GeSi9C4 in Cm, P substituting for Si (site 4 of 9), 1 in 18 by DFT-r2SCAN -> lattice constant a 14.92 Å, lattice constant b 3.411 Å, lattice constant c 8.422 Å, mean distance from the doped site to its nearest neighbour 1.863 Å, change in volume per atom -0.703 %
rock-salt PbTe in Fm-3m, (001) surface, 12.9 Å film by HSE06@PBE -> calculated smallest direct gap 1.424 eV; vs observed: bulk PbTe (rocksalt, Fm-3m): smallest direct gap 0.32 eV (300 K, direct)
cuprite copper(I) oxide, magnesium on the copper site (Mg<sub>Cu</sub>), 1 out of 16 by DFT-r2SCAN -> lattice constant a 4.287 Å, mean distance from the doped site to its 2 nearest neighbours 1.914 Å, change in volume per atom 2.056 %
sodium cuprate(III) (NaCuO<sub>2</sub>) in #12 by DFT-r2SCAN -> volume 11.4 Å³/atom; vs observed: volume 11.45 Å³/atom (diffraction)
Ge<sub>3</sub>Si<sub>3</sub>N<sub>8</sub> in #9, bismuth on the germanium site (Bi<sub>Ge</sub>) (site 3 of 3), 1 out of 6 by DFT-PBEsol (remark: doubtful: it includes the strain energy of another functional's geometry) -> substitution energy 4.73 eV
NbMoN2 in Pmm2, C substituting for N (next to 2 Mo and 4 Nb), 12.5% C by DFT-PBE -> density of states within about 0.4 eV of the Fermi level 0.336 states/eV per atom
InGa2Al3N6 in Cm, neutral Al vacancy (site 3 of 3), 36-atom cell by WC -> net spin moment of the cell 3 μB, largest spin moment on one atom 0.254 μB
Ge2AsP in Cm by revPBE+D3(BJ) -> mean electron effective mass 0.12 m_e
AgInTeSe in #25 by AM05 -> energy of mixing from AgInTe2 and AgInSe2 in the P-4m2 structure 12.43 meV/atom
CsCl-type ScAl, zirconium on the scandium site (Zr<sub>Sc</sub>), 1 out of 16 by DFT-PBEsol -> substitution energy 0.28 eV
MgGeN2 in P3m1, (11-20) surface, 8.1 Å film by PBE+D3(BJ) -> calculated band gap 0.67 eV; vs observed: MgGeN2 (Pna21): band gap 4.28 eV (film, optical transmittance)
FeNiCu(11-20) surface in #156, 3.7 Å thick film by SevenNet-l3i5 (machine-learned potential) -> surface energy 1.68 J/m2
anhydrite (CaSO4) in Cmcm, (001) surface, 14.0 Å film by DFT-r2SCAN -> surface energy 0.43 J/m2
BaSrTa<sub>2</sub>O<sub>6</sub> in #123, nitrogen on the oxygen site (N<sub>O</sub>) (site 1 of 3), 1 out of 24 by r2SCAN+D3(BJ) -> density of states within about 0.4 eV of the Fermi level 0.225 states/eV per atom
SrHfBi<sub>2</sub>Sb<sub>4</sub> in #123 by PET-OMat-S (machine-learned potential) (remark: doubtful: the cell and its end members may not have kept one structure) -> energy of mixing from SrHfBi6 and SrHfSb6 in the P4/mmm structure -19.53 meV/atom
Nb<sub>2</sub>V<sub>2</sub>CN<sub>3</sub> in #8 by DFT-PBE -> volume 10.1 Å³/atom